DFT results

Cl4 I2 Rb2 Te1 (space group I4/m) was studied in PBEsol, where its enthalpy of formation equals -1.2 eV/atom.

Within r2SCAN, TiMo8 (space group I4/mmm) is found to have a unit-cell parameter a of 9.453 Å, a cell parameter along the c axis of 3.149 Å, a D$_{calc}$ of 9.623 g/cm³ and a mean nearest-neighbour (NN) spacing of 2.710 Å.

Co4 Ni5 Ru1 (space group P3m1) was studied in PBEsol+SOC, where its net magnetization equals 0.9 μB/atom.

As measured, C1 Si1 (hexagonal (synthetic moissanite), P63mc) has a size of the birefringence of 0.043 (single crystal, at 589 nm). As measured, C1 Si1 (phase not stated) has a refractive index of 2.65 (visible). As measured, C1 Si1 (α) has an electronic permittivity of 6.7 (from n squared). Within PBEsol, C1 Si1 (space group P3m1) is found to have a lowest Γ-point phonon frequency excluding acoustic modes (imaginary reported as negative) of 163.0 cm^-1, an orientationally averaged electronic relative permittivity ε$_r$,∞ of 7.146, a long-wavelength refractive index n$_∞$ averaged over polarisation directions of 2.673 and a birefringence (n$_e$ − n$_o$) of 0.042.

In the lab, BiSBr (Pnma) shows a smallest direct gap of 2.03 eV (film, photothermal deflection spectroscopy). demicheleite-(Br) (BiSBr) (space group Pnma) (+2.4% biaxial strain in the (010) plane) was studied in rev-vdW-DF2, where its computed minimum vertical band gap equals 1.958 eV.

Hf6 Pb2 Rh1 (space group P$\bar{6}$2m) (-1% [0001] uniaxial strain) was studied in PBEsol, where its computed electronic band gap equals 0.0 eV.

Within r2SCAN, ZrNbW4Cr2N4 (space group I4mm) is found to have an atomic volume of 12 Å³ per atom.

Within SCAN, SnZn2F6 (space group P-62m) is found to have a computed minimum vertical band gap of 3.831 eV.

Au2 La3 (space group R$\bar{3}$c) was studied in PBEsol, where its density of states within about 0.2 eV of the Fermi energy equals 1.143 states/eV per atom and its relative energy E$_{rel}$ (reference: I4/mmm structure) equals 65.64 meV/atom.

Within PBEsol, Al1 As2 B4 Sb3 (space group R3m) (+2.25% [11$\bar{2}$0] uniaxial strain) (remark: doubtful: the cells may differ in a second way, such as a distortion that only some of them made, so their differences needn't come from the stated change) is found to have a density of states within about 0.2 eV of the Fermi energy of 0.245 states/eV per atom, an energy difference ΔE with respect to the unstrained lattice of 3.462 meV/atom and a uniaxial stress σ (positive in tension) of 3.304 GPa.

Within PET-OMat-S (machine-learned potential), Fe2 Ge1 Mo1 (space group Ama2) is found to have a modulus of rigidity (Hill average) of 64.42 GPa, a modulus of elasticity (Hill average) of 169.2 GPa, an isotropic Poisson ratio (VRH) of 0.314, a v$_L$ (polycrystal) of 5.179 km/s, an aggregate shear-wave velocity V$_S$ of 2.699 km/s and a θ$_D$^el of 380.9 K.

Ca6 Ga2 O1 (space group Fm$\bar{3}$m) was studied in HSE06, where its enthalpy of formation equals -0.8 eV/atom.

Within PBE0, Al4 As1 N1 P2 (space group P3m1) is found to have a computed electronic band gap of 1.2 eV.

Au2 Bi2 In1 (space group P6$_3$/mmc) was studied in MS-B86bl, where its enthalpy of formation equals -0.1 eV/atom.

Within PBEsol, Co2 Si3 (space group P$\bar{3}$m1) is found to have a computed electronic band gap of 0.0 eV.

Within LDA, CoNiCu (space group P4/nmm) is found to have a density of states within about 0.2 eV of the Fermi energy of 0.932 states/eV per atom, a spin polarization around the Fermi energy of -61.31 % and a maximum site-projected spin moment of 1.643 μB.